When wurtzite GaN [P63mc] (+1.6% biaxial strain in the (10-10) plane) is calculated with HSE06@PBE, the theoretical minimum vertical band gap is 2.626 eV. In experiments on unstrained GaN (hexagonal, P63mc), the band gap is 3.4 eV.
When Ge3Si3N8 [P-6] is calculated with HSE06@PBE, the theoretical minimum vertical band gap is 4.481 eV.
We ran PBE+D3 on ordered In0.25Ga0.75Se [Cm, no. 8] (ε_[100] = +2.25%, uniaxial) and found that its theoretical minimum vertical band gap is 0.812 eV.
We ran GW (G0W0@PBE) on rock-salt RbBr (biaxially strained by +2% in the (001) plane) and found that its theoretical minimum vertical band gap is 6.671 eV. Experiment gives unstrained RbBr (rocksalt, Fm-3m) a band gap of 7.4 eV.
When 2H-SnS2 [P-3m1, no. 164] (biaxially strained by -2.4% in the (0001) plane) is calculated with HSE06, the theoretical minimum vertical band gap is 2.686 eV. Experimentally, unstrained SnS2 (CdI2 type, P-3m1) has a smallest direct gap of 2.88 eV (single crystal, forbidden direct transitions, optical absorption).
We ran PBEsol on Li2SnN2 [P-3m1, no. 164] ([0001]–[1-100] shear strain: +3.38%) and found that its theoretical minimum vertical band gap is 2.249 eV.
We ran HSE06@PBE on CuPt-ordered Ga0.5Al0.5As (ε_[1-100] = -3%, uniaxial) and found that its theoretical minimum vertical band gap is 1.278 eV.
We ran PBE on IrVO4 [P-421m] (remark: doubtful: the gap is so narrow that the bands may be crossed or inverted) and found that its theoretical minimum vertical band gap is 0.167 eV.
We ran HSE06@PBE on Ba2AlTaO6 [P4/mmm, no. 123] and found that its theoretical minimum vertical band gap is 3.200 eV.
We ran HSE06 on ordered Si0.5Sn0.5 [P63mc, no. 186] and found that its theoretical minimum vertical band gap is 0.762 eV.
When LiH2N [Fddd, no. 70] is calculated with PBE+D3(BJ), the theoretical minimum vertical band gap is 3.565 eV.
When Tl3Br2I [P-6m2, no. 187] (ε_[0001] = +0.5%, uniaxial) is calculated with HSE06@PBE, the theoretical minimum vertical band gap is 2.204 eV.
When ordered MgTi0.5Hf0.5O3 [R3, no. 146] (at the lattice parameters of Mg2TiGeO6) is calculated with MS2, the theoretical minimum vertical band gap is 4.378 eV.
When LiNbO3 [C2/m, no. 12] (ε_[010] = -0.5%, uniaxial) is calculated with PBE0@PBE, the theoretical minimum vertical band gap is 6.428 eV. Measurements on unstrained LiNbO3 (R3c) find a smallest direct gap of 4.0 eV (single crystal, 298 K, direct transition).
We ran rSCAN on ordered Ga0.75Al0.25N [P-43m, no. 215] (ε_[111] = +1%, uniaxial) and found that its theoretical minimum vertical band gap is 2.737 eV. Experimentally, Ga0.75Al0.25N (alloy, P63mc) has a band gap of 3.95 eV (film, 106 nm, 300 K, spectroscopic ellipsometry).
We ran PBEsol on alpha-AlAsO4 and found that its theoretical minimum vertical band gap is 3.722 eV.